{"compound": "Nb3C2", "space_group": "P-3m1", "method": "HSE06", "theoretical band gap [eV]": 0.00}
{"compound": "LaScAl₂", "space_group": "P4/mmm, No. 123", "method": "PET-OMat-S (machine-learned potential)", "energy of formation [eV per atom]": -0.40}
{"compound": "ordered BeZn₁.₅Cd₀.₅S₂Te", "space_group": "P1, No. 1", "method": "HSE06", "mean electron mass [electron masses]": 0.20}
{"compound": "TiGeSi₂O₈", "space_group": "Immm, No. 71", "system": "(001) in-plane biaxial strain of +1.6%, no out-of-plane cell relaxation", "method": "optB88-vdW", "energy relative to the unstrained cell [meV/atom]": 10.22, "mean in-plane stress, positive in tension [GPa]": 10.79}
{"compound": "MgLaPd2Ge", "space_group": "I-4m2", "method": "MS2", "energy of formation [eV per atom]": -0.71}
{"compound": "Y2PdAg", "space_group": "P4/mmm", "system": "+2% biaxial strain in the (110) plane, other dimensions held", "method": "r2SCAN+SOC", "density of states within about 0.2 eV of the Fermi level [states/eV per atom]": 0.739, "mean in-plane stress, positive in tension [GPa]": 3.229}
{"compound": "Fr₂MgH₄", "space_group": "I4/mmm, No. 139", "method": "SOGGA", "elastic constant C13 [GPa]": 6.49, "elastic constant C33 [GPa]": 31.90, "elastic constant C44 [GPa]": 9.91, "Poisson's ratio (Hill average)": 0.175, "longitudinal speed of sound in a polycrystal [km/s]": 2.514, "transverse speed of sound in a polycrystal [km/s]": 1.578}
{"compound": "Li3PSe4", "space_group": "Pmn21", "method": "HSEsol", "theoretical smallest direct gap [eV]": 2.926}
{"compound": "TiZr₂V", "space_group": "F4̄3m, No. 216", "method": "PBEsol", "remark": "without LO-TO splitting", "top optical phonon [cm⁻¹]": 207}
{"compound": "Ti3MoIr2", "space_group": "Cmmm", "system": "+1% biaxial strain in the (001) plane", "method": "HSE06", "theoretical band gap [eV]": 0.00}
{"compound": "ordered ZnGeP₁.₅Sb₀.₅", "space_group": "C2, No. 5", "method": "PET-OMAD-S (machine-learned potential)", "bulk modulus [GPa]": 71}
{"compound": "CdSrMgMoO₆", "space_group": "F4̄3m, No. 216", "method": "MS0", "energy of formation [eV per atom]": -2.24}
{"compound": "ordered YSc₀.₅In₀.₅N₂", "space_group": "Cmmm, No. 65", "system": "-1% strain applied along the [010] axis", "method": "SevenNet-l3i5 (machine-learned potential)", "volume [Å³ per atom]": 13.7}
{"compound": "FrCsAgInCl₆", "space_group": "F4̄3m, No. 216", "method": "PET-MAD-S 1.6 (machine-learned potential)", "energy of formation [eV per atom]": -1.70}
{"compound": "Al2AuZn3", "space_group": "R-3m", "system": "on the lattice of Mg2AuZn3", "method": "LDA", "density of states within about 0.2 eV of the Fermi level [states/eV per atom]": 0.356}
{"compound": "Mg₃Hf₅ZrN₃", "space_group": "Cm, No. 8", "method": "HISS", "theoretical band gap [eV]": 0.00}
{"compound": "MgMn₄Se₂Te₃", "space_group": "I4̄m2, No. 119", "method": "PBEsol", "net moment [μB per atom]": 1.96}
{"compound": "ordered Ba₀.₂Sr₀.₈", "space_group": "R3̄m, No. 166", "method": "OFR2", "volume [Å³ per atom]": 55.0}
{"compound": "CuAg₂In", "space_group": "I4/mmm, No. 139", "method": "RPA@r2SCAN", "energy of formation [eV per atom]": -0.02}
{"compound": "K2MgGeS4", "space_group": "I-42m", "method": "TM", "mean electron mass [electron masses]": 0.67}
{"compound": "Ba2Y2LiAg3", "space_group": "I4mm", "method": "HSE06", "remark": "without LO-TO splitting", "top optical phonon [cm⁻¹]": 288}
{"compound": "VF₅", "space_group": "Cc, No. 9", "system": "at 2 gigapascals", "method": "r2SCAN+D3(BJ)", "remark": "doubtful: two programs disagree under rVV10", "volume [Å³ per atom]": 12.4, "measured": "VF5 (Pnma) at ambient pressure: volume = 14.16 Å³/atom (diffraction)"}
{"compound": "Ti₃Pt₃GeSi₂", "space_group": "Imm2, No. 44", "method": "r²SCAN", "remark": "doubtful", "mean electron mass [electron masses]": 0.55}
{"compound": "AgZnVO₄", "space_group": "I4̄, No. 82", "method": "WC", "remark": "doubtful", "hole mass (harmonic mean over directions) [m_e]": 5.475}
{"compound": "AlB2-type ScB₂", "method": "HSE03", "remark": "without LO-TO splitting", "top optical phonon [cm⁻¹]": 822}
{"compound": "ordered In₀.₂₅Al₀.₅Ga₀.₂₅As₀.₅Sb₀.₅", "space_group": "Pm, No. 6", "system": "(010) in-plane biaxial strain of +1.5%", "method": "r²SCAN", "longest distance from As to its first shell of neighbours [Å]": 2.639, "strain normal to the (010) plane [%]": -0.873}
{"compound": "CoRhPt4Al6", "space_group": "I4/mmm", "method": "r²SCAN", "theoretical band gap [eV]": 0.00}
{"compound": "TaV₂W₃", "space_group": "Amm2, No. 38", "method": "MS-PBEl", "volume [Å³ per atom]": 15.2}
{"compound": "KRbLaBiSe₄", "space_group": "P2/m, No. 10", "method": "PBEsol", "shear modulus (Hill average) [GPa]": 19.40, "Young's modulus (Hill average) [GPa]": 49.09, "highest zone-centre vibration of the computed cell [cm⁻¹]": 166.1, "energy of mixing from Rb2LaBiSe4 and K2LaBiSe4 in the P2/m structure [meV/atom]": 5.471, "Poisson's ratio (Hill average)": 0.265, "longitudinal speed of sound in a polycrystal [km/s]": 3.419}
{"compound": "Nb₅Cr", "space_group": "Cmmm, No. 65", "system": "(010) in-plane biaxial strain of -3.6%", "method": "r2SCAN-L", "remark": "doubtful: the average over energy may be far from the value at the Fermi level itself, and can even change the other way", "density of states within about 0.2 eV of the Fermi level [states/eV per atom]": 1.264}
{"compound": "YSc2In3Se6", "space_group": "C2/m", "method": "LDA", "remark": "doubtful: it includes the strain energy of another functional's geometry", "energy of mixing from ScInSe2 and YInSe2 in the R-3m structure [meV/atom]": 4.797}
{"compound": "Sr₂AuP", "space_group": "Fm3̄m, No. 225", "method": "HSE06", "theoretical band gap [eV]": 0.96}